Computed values

| Formula | Space group | Case | experiment | Theory | Result |
|---|---|---|---|---|---|
| TiWCu | P4/nmm | (100) surface, 6.3 Å film | - | DFT (r2SCAN) | electron work function 3.94 eV |
| cadmium cyanamide | C2/m, no. 12 | - | CdCN2 (R-3m): volume = 13.10 Å³/atom (diffraction) | DFT (r2SCAN) | V/N 13.3 Å³/atom |